First-principles data

rutile TiO₂
functional: revPBE
electronic contribution to the dielectric constant: 7.82
measured: electronic permittivity 7 (rutile)

zinc-blende AgI, on the r2SCAN+rVV10 structure
functional: HSE
remark: on the structure from r²SCAN+rVV10
electronic contribution to the dielectric constant: 4.41
measured: electronic permittivity 4.9 (zincblende)

cubic InP [F4̄3m, No. 216]
functional: PBE0
electronic contribution to the dielectric constant: 8.92
measured: electronic permittivity 9.52 (cubic)

alpha-GeSe [Pnma, No. 62]
functional: LDA
electronic contribution to the dielectric constant: 22.2

Na₂SO₄-V, on the r2SCAN+rVV10 structure
functional: r²SCAN
electronic contribution to the dielectric constant: 2.21

zinc-blende AlAs [F-43m]
functional: BLYP
electronic contribution to the dielectric constant: 9.47
measured: electronic permittivity 8.16 (300 K)

ZrTe₃O₈ [Ia3̄, No. 206]
functional: HSE06+D3
electronic contribution to the dielectric constant: 4.22

TbFeO₃ (terbium iron oxide) [Pnma, No. 62]
functional: HSE06+D3
electronic contribution to the dielectric constant: 5.01
measured: electronic permittivity 4.79 (orthorhombic perovskite, single crystal, along b, 300 K, infrared reflectivity fit)

CoBr₂ (cobalt bromide) [P3̄m1, No. 164], on the r2SCAN+U+rVV10 structure
functional: r²SCAN+U+rVV10 with independent particles and HSE06's gap
electronic contribution to the dielectric constant: 4.13

K2Mo3O10 [C2/c]
functional: r²SCAN
electronic contribution to the dielectric constant: 3.14

InI (indium iodide) [Cmcm, No. 63], on the r2SCAN+rVV10 structure
functional: r²SCAN+rVV10 with independent particles and G0W0's gap
electronic contribution to the dielectric constant: 8.11
measured: electronic permittivity 7.7

rock-salt KBr, on the r2SCAN+rVV10 structure
functional: r²SCAN
electronic contribution to the dielectric constant: 2.48
measured: electronic permittivity 2.33 (NaCl type)

BiSbTeSe2 [R3m], on the r2SCAN+rVV10 structure
functional: r²SCAN
electronic contribution to the dielectric constant: 21.1
measured: BiSbTeSe2 (alloy, R-3m): electronic permittivity 35 (in the basal plane, infrared reflectance and interference fringes)

perovskite PrScO₃
functional: r²SCAN+D3
electronic contribution to the dielectric constant: 4.57

perovskite KMgF₃ [Pm3̄m, No. 221]
functional: revPBE+D3
electronic contribution to the dielectric constant: 2.05
measured: electronic permittivity 2.04 (cubic perovskite)

monazite LaPO₄, on the r2SCAN+D4 structure
functional: r²SCAN
electronic contribution to the dielectric constant: 3.35

BaTi₄O₉ (barium titanium oxide) [Pmmn, No. 59]
functional: revPBE
electronic contribution to the dielectric constant: 5.60

MgNb2O6 [Pbcn]
functional: GGA-PBEsol
electronic contribution to the dielectric constant: 4.94

Cr₂O₃ (chromium oxide) [R3̄c, No. 167]
functional: revPBE
electronic contribution to the dielectric constant: 9.37
measured: electronic permittivity 6.5 (from n squared)

cubic BAs [F4̄3m, No. 216]
functional: PBE+D3
electronic contribution to the dielectric constant: 9.74

tetragonal KN₃
functional: PBE+D3
electronic contribution to the dielectric constant: 2.55
measured: electronic permittivity 2.3

Ba3MgTa2O9 [P-3m1]
functional: r²SCANh
electronic contribution to the dielectric constant: 4.09

CsCl-type CsI [Pm3̄m, No. 221]
functional: revPBE
electronic contribution to the dielectric constant: 2.94
measured: electronic permittivity 3.04 (infrared optical spectra)

cubic SrF2 [Fm-3m], on the r2SCAN structure
functional: r²SCAN with independent particles and G0W0's gap
electronic contribution to the dielectric constant: 2.01
measured: electronic permittivity 2.08 (square of refractive index, labelled sodium D line)